Q: What does r2SCAN+rVV10 give for the (0001) surface plane of Tl2Pb3Cl12 in P-3?
A: The semilocal ionization energy is 7.76 eV and the EA (semi-local DFT) is 5.56 eV.

Q: What does r2SCAN+rVV10 give for AgCuI2 in I-42d?
A: The volume is 30 Å³ per atom.

Task: estimate the GGA-PBE result for the (101) surface plane of La2Fe in P42/mnm (without spin polarization).
Answer: surface energy per unit area 0.6 J/m^2

Q: What does r2SCAN, with faces that a learned potential relaxed and DFT didn't give for GdOCl in P4/nmm?
A: The E_form of a 5 nm particle from MLFF-relaxed slabs not re-relaxed in DFT is -3.273 eV per atom.

Q: What does VASP (PBEsol with hybrid band edges) give for GaP with 33% GaAs, doped with 10^19.15 cm⁻³ Be, grown at 900 °C with anion share 0.5?
A: The log10 of the hole concentration in cm⁻³ is 19.14, the decimal logarithm of the compensation charge density in cm⁻³ is 17.08 and the μ − μ_sat is -0.216 eV.

Task: estimate the DFT code (PBEsol) result for HfO2: monoclinic HfO2 with 1 O and 1 H added, in charge state +1, structure 1b0464.
Answer: energy relative to the starting structure -0.10 eV

Task: estimate the RPBE result for the (01-12) surface of NpAs in R-3m.
Answer: RPBE-calculated hydrogen adsorption energy ΔE_H* 0.88 eV, CO adsorption energy (RPBE) -0.55 eV and RPBE adsorption energy of H relative to that of CO 1.44 eV

Task: estimate the r²SCAN result for LiLa2HO3 in Immm.
Answer: net magnetic moment μ 0.0 μB per atom

Task: estimate the the study of a defect (r2SCAN, against HSE06's band edges) result for a H interstitial (H_i) in YAgTe2 in P3m1.
Answer: E_form (mid-gap Fermi level, growth conditions favoring the defect) 1.59 eV

Q: What does r2SCAN+rVV10 give for MnBrCl in P2/m?
A: The exfoliation energy normalised by in-plane area is 12.4 meV Å⁻².

Q: What does GGA-PBE give for the (001) surface plane of CuAl2-type TiN2?
A: The surface energy per unit area is 1.9 J/m^2.

Q: What does r²SCAN give for K2MgO2 in Ibam?
A: The ΔH_f is -1.9 eV per atom.

Task: estimate the VASP (PBE) result for NV⁻ in 3C-SiC with back Sn at (+0.5, +0.5, 0)% strain.
Answer: D 1469 MHz, Fermi contact hyperfine coupling a of ¹³C at C1 56.9 MHz and ¹³C dipolar hyperfine coupling b at C1 21.5 MHz

Task: estimate the r²SCAN result for CsCaHfF7 in Pbcm.
Answer: crystal density 4.69 g/cm3, energy above the convex hull of competing phases 22 meV per atom and cohesive energy (E_coh) 5.50 eV per atom

Task: estimate the DFT code (r2SCAN) result for GaAs with a GaP content of 50% and beryllium doping of 10^19.88 cm⁻³, for a growth temperature of 1000 °C and an anion share of 0.67.
Answer: log10 of the hole concentration in cm⁻³ 19.88, decimal logarithm of the compensation charge density in cm⁻³ 15.63, log₁₀ of the solubility C_sol in cm⁻³ 20.42 and μ − μ_sat -0.301 eV

Q: What does r²SCAN give for B19 WIr?
A: The volume is 15 Å³ per atom.
Experimentally, it has a volume of 14.78 Å³/atom (diffraction).

Q: What does HSE give for Ga2TeS2 in I41md?
A: The calculated lowest direct bandgap is 3.16 eV.

Q: What does VASP (PBEsol) give for MoTe2, doped with 10^18.5 cm⁻³ Sb, grown at 650 °C with anion share 0?
A: The log10 of the hole concentration in cm⁻³ is 17.86 and the μ − μ_sat is -0.193 eV.

Q: What does DD-RSH-CAM give for K2MgCl4 in I4/mmm?
A: The calculated E_g^dir − E_g (DD-RSH-CAM) is 0.26 eV.

Q: What does GGA-PBE give for Ba3BiO in Pm-3m?
A: The ΔH_f is -1.5 eV per atom.

Q: What does r2SCAN+rVV10 give for r-BS?
A: The crystal density is 2.59 g/cm3, the energy above the convex hull of competing phases is -47 meV per atom and the cohesive energy (E_coh) is 5.18 eV per atom.

Task: estimate the r²SCAN result for CeS in Fm-3m.
Answer: crystal density 5.84 g/cm3, energy above the convex hull of competing phases -246 meV per atom, cohesive energy (E_coh) 5.81 eV per atom and density of states at the Fermi level 0.85 per eV per atom
In experiments on it, the density is 5.88 g/cm³ (cubic, 298 K) and the cohesive energy is 288.83 kcal/mol, or 6.2624 eV per atom.

Task: estimate the VASP (PBEsol with hybrid band edges) result for GaAs:Zn ([Zn] = 10^19 cm⁻³, growth temperature 450 °C, anion share 0.5).
Answer: log10 of the hole concentration in cm⁻³ 19.00, E_A − E_V 0.0223 eV, log₁₀ of the solubility C_sol in cm⁻³ 18.96 and μ − μ_sat 0.0121 eV

Task: estimate the an estimate of the light of Eu²⁺ (r2SCAN+U ΔSCF, scaled to measurement, and a learned potential's force constants for a structure that it relaxed and DFT didn't) result for Ba3(BO3)P in P63/mmc.
Answer: estimated energy of the Eu(II) 5d → 4f emission transition 1.99 eV

Q: What does r²SCAN give for YCuAs2 in I4/mmm?
A: The ΔH_f is -0.9 eV per atom.

Q: What does r²SCAN give for LaPdTl in P-62m?
A: The ΔH_f is -0.8 eV per atom.

Q: What does GGA-PBE give for 1T-VS2?
A: The ΔH_f is -0.9 eV per atom.

Task: estimate the HSE result for akimotoite (MgSiO3).
Answer: calculated band gap 8.1 eV
In the lab, MgSiO3 (enstatite, Pbca) shows a band gap of 8.8 eV (300 K, normal-incidence specular reflectance).

Task: estimate the r2SCAN+rVV10 result for SrN2 in I4/mmm.
Answer: largest local moment 0.26 Bohr magnetons, net magnetization 0.00 T, magnitude of the spin polarisation P at the Fermi energy 0.0 % and energy change from FM to the most stable non-FM ordering -60 meV per magnetic atom

Q: What does r2SCAN+rVV10 give for Ba3NPo in Pm-3m?
A: The ΔH_f is -1.0 eV per atom.

Q: What does r²SCAN give for RbCuSe in P63/mmc?
A: The volume is 26 Å³ per atom.

Task: estimate the r²SCAN result for a neutral Si vacancy defect (v_Si) in BaHfSi3O9 in P-6c2 (Si-rich limit).
Answer: ΔE_f 13.4 eV